Computed values

According to PET-OMat-S (machine-learned potential), monoclinic CoCa3C4 (C2/m) (biaxially strained by +1% in the (100) plane) (remark: doubtful: it relaxed to a cell whose proportions differ from the given one's by over 8%) has a minimum optical phonon frequency ω_min at the Γ point (imaginary modes negative) of 102.2 cm⁻¹.
At the HSE06 level, hexagonal GaMo2TiC2 (P63/mmc) (at the lattice parameters of TiMo2AlC2) shows a density of states within about 0.4 eV of the Fermi energy of 0.328 states/eV per atom.
At the LC-ωPBE level, cubic GeO (P213) shows a calculated electronic band gap of 8.30 eV.
According to HISS, monoclinic MgSn2O2Cl2 (C2/m) has a calculated smallest valence-to-conduction band gap at the same k-point of 3.774 eV.
At the PBEsol level, NaLuPo2 (R-3m) (+1.6% uniaxial strain along [11-20]) (remark: doubtful) shows a static relative permittivity of 18.3.
According to r2SCAN, tetragonal LuGeS (P4/nmm) has a density of states within about 0.4 eV of the Fermi energy of 0.269 states/eV per atom.
According to SevenNet-0 (machine-learned potential), HfVSi2C4 (P3m1) has an isotropic shear modulus μ (Hill approximation) of 63.36 GPa, a polycrystalline Young's modulus (Hill) of 172.7 GPa, a c11 of 311.0 GPa, a c12 of 166.9 GPa, a c13 of 151.9 GPa and a c33 of 320.9 GPa.
According to PBEsol, Zn2BiS (R-3m) has a minimum optical phonon frequency ω_min at the Γ point (imaginary modes negative) of 58.32 cm⁻¹.
According to PBEsol, rhombohedral Hg3BeS2Te2 (R3m) has an average volume per atom of 26.6 Å³/atom.
According to N12, Ni5Sn (Cmmm) has a total magnetic moment per atom of 0.01 μ_B/atom.
At the rVV10 level, monoclinic C2F4 (P21/c) (at 4 gigapascals) shows a minimum optical phonon frequency ω_min at the Γ point (imaginary modes negative) of 82.61 cm⁻¹.
According to PBEsol, orthorhombic Zr3P2O3 (Cmcm) (remark: doubtful: the gap is so narrow that the bands may be inverted) has an electron effective mass m* of 0.55 m_e.
At the AM05 level, trigonal V5Nb (P-3m1) shows a density of states within about 0.2 eV of the Fermi energy of 1.604 states/eV per atom.
At the r2SCAN level, orthorhombic Nb5Ta (Cmmm) (at the lattice parameters of TaMo5) shows a calculated electronic band gap of 0.00 eV.
According to PBEsol, hexagonal AuAgNb (P63/mmc) has a density of states within about 0.2 eV of the Fermi energy of 0.329 states/eV per atom, an isotropic shear modulus μ (Hill approximation) of 73.35 GPa, a polycrystalline Young's modulus (Hill) of 194.2 GPa, a c11 of 308.8 GPa, a c12 of 142.2 GPa and a c13 of 88.40 GPa.
When Zn2Zr (Fd-3m) is measured, the formation enthalpy is -148 kJ/mol (298 K). At the vdW-DF3-opt2 level, hexagonal Zn2Zr (P63/mmc) shows an E_f of -0.26 eV per atom.
According to HSE06, tetragonal CuWHf2 (P4/mmm) (at the lattice parameters of Ti2WCu) has a density of states within about 0.2 eV of the Fermi energy of 0.583 states/eV per atom and an average electron speed at the Fermi level of 5.943 10⁵ m/s.
At the PBEsol level, BaNi2Cd (R-3m) shows a c13 of 21.55 GPa, a c33 of 83.17 GPa, a c44 of 12.39 GPa, a VRH Poisson's ratio of 0.333, a polycrystalline P-wave velocity of 3.638 km s⁻¹ and an isotropic aggregate V_S of 1.821 km s⁻¹.
At the HSE06+D3(BJ) level, orthorhombic LiAsCO (Cmcm) shows an electron effective mass m* of 0.77 m_e.
When K2TeO4 (Pnma) is measured, the volume is 18.52 Å³/atom (diffraction). According to MACE-MPA-0 (machine-learned potential), tetragonal K2TeO4 (I4/mmm) has an average volume per atom of 16.1 Å³/atom.
According to PBEsol, trigonal Ga2Pd2MgCa (P-3m1) has an average volume per atom of 18.6 Å³/atom.
According to rVV10, trigonal ReSeTe (P3m1) has an average volume per atom of 23.2 Å³/atom.
At the LDA (VWN) level, rhombohedral BiRbSe2 (R-3m) shows an electron effective mass m* of 0.16 m_e.
According to r²SCAN+D3(BJ)+SOC, monoclinic AuMgKSe2 (P2/c) has an average volume per atom of 26.7 Å³/atom.